{"formula": "Br4FeKRb", "sg": "P-1, No. 2", "xc": "r²SCAN+U+rVV10 shifted to the HSE06 gap", "n (λ = 589 nm, E at 17° to b)": 1.73, "principal refractive index at 589 nm (axis close to the bc-plane normal)": 1.75, "n(589 nm) at 15° from c": 1.75}
{"formula": "Rb2MnSbF6", "sg": "I4/mmm", "xc": "r²SCAN+U shifted to the HSE06 gap", "index of refraction at 589 nm for light polarized perpendicular to the c-axis": 1.69, "refractive index nc at 589 nm": 1.87}
{"formula": "GdSbTe3", "sg": "R3m", "xc": "r²SCAN+rVV10 shifted to the HSE06 gap", "index of refraction at 589 nm for light polarized perpendicular to the c-axis": 4.54, "refractive index nc at 589 nm": 4.52}
{"formula": "C3H7NNiO7", "sg": "P212121", "xc": "r²SCAN+U+rVV10 shifted to the HSE06 gap", "refractive index at 589 nm for light polarized along a": 1.58, "n (E ∥ b, λ = 589 nm)": 1.61, "refractive index nc at 589 nm": 1.55}
{"formula": "triclinic niobium trisulfide", "xc": "r²SCAN+rVV10 shifted to the HSE06 gap", "refractive index nc at 589 nm": 2.99, "refractive index n at 589 nm for polarisation normal to (100)": 3.14, "n (E ∥ b, λ = 589 nm)": 4.07}
{"formula": "F4MgSn", "sg": "C2, No. 5", "xc": "r²SCAN+rVV10 shifted to the HSE06 gap", "principal refractive index at 589 nm (axis close to the bc-plane normal)": 1.68, "n(589 nm) at 6° from c": 1.74, "n (E ∥ b, λ = 589 nm)": 1.86}
{"formula": "B6H10", "sg": "Cmc21", "xc": "r²SCAN+rVV10 shifted to the HSE06 gap", "refractive index at 589 nm for light polarized along a": 1.79, "n (E ∥ b, λ = 589 nm)": 1.75, "refractive index nc at 589 nm": 1.71}
{"formula": "MoTe2", "sg": "Cmce", "xc": "r²SCAN+rVV10 shifted to the HSE06 gap", "refractive index at 589 nm for light polarized along a": 5.13, "n (E ∥ b, λ = 589 nm)": 5.01, "refractive index nc at 589 nm": 4.00, "expt.": "MoTe2 (2H, P63/mmc): refractive index = 4.84 (at 1550 nm, in the basal plane, spectroscopic ellipsometry), refractive index = 3.3 (at 1550 nm, along c, spectroscopic ellipsometry)"}
{"formula": "MoS4Se4W3", "sg": "P3m1, No. 156", "xc": "r²SCAN shifted to the HSE06 gap + spin-orbit coupling", "index of refraction at 589 nm for light polarized perpendicular to the c-axis": 4.67, "refractive index nc at 589 nm": 3.21}
{"formula": "Ge2O8PaSc", "sg": "I-4m2, No. 119", "xc": "r²SCAN shifted to the HSE06 gap", "index of refraction at 589 nm for light polarized perpendicular to the c-axis": 1.98, "refractive index nc at 589 nm": 2.04}
{"formula": "CaBi2O4", "sg": "Fdd2", "xc": "r²SCAN shifted to the HSE06 gap + spin-orbit coupling", "refractive index at 589 nm for light polarized along a": 2.81, "n (E ∥ b, λ = 589 nm)": 2.93, "refractive index nc at 589 nm": 2.59}
{"formula": "CuF6Li2Ni", "sg": "P21/c, No. 14", "xc": "r²SCAN+U shifted to the HSE06 gap", "n(589 nm) at 52° from c": 1.47, "n (E ∥ b, λ = 589 nm)": 1.52, "index of refraction at 21° to the a-axis for a wavelength of 589 nm": 1.52}
{"formula": "KTl2Sn2Br7", "sg": "Imm2", "xc": "r²SCAN+rVV10 shifted to the HSE06 gap", "refractive index at 589 nm for light polarized along a": 2.97, "n (E ∥ b, λ = 589 nm)": 2.41, "refractive index nc at 589 nm": 2.35}
{"formula": "CsRbBe2Br6", "sg": "C2/c", "xc": "r²SCAN+rVV10 shifted to the HSE06 gap", "index of refraction at 33° to the a-axis for a wavelength of 589 nm": 1.60, "n (E ∥ b, λ = 589 nm)": 1.67, "n(589 nm) at 56° from c": 1.68}
{"formula": "B2Ba2CaO6", "sg": "C2/m, No. 12", "xc": "r²SCAN shifted to the HSE06 gap", "n(589 nm) at 17° from c": 1.73, "n (E ∥ b, λ = 589 nm)": 1.80, "index of refraction at 12° to the a-axis for a wavelength of 589 nm": 1.82}
{"formula": "Li4Mn3O8Sn", "sg": "C2/m, No. 12", "xc": "r²SCAN+U shifted to the HSE06 gap", "n(589 nm) at 16° from c": 1.97, "n (E ∥ b, λ = 589 nm)": 2.13, "index of refraction at 51° to the a-axis for a wavelength of 589 nm": 2.15}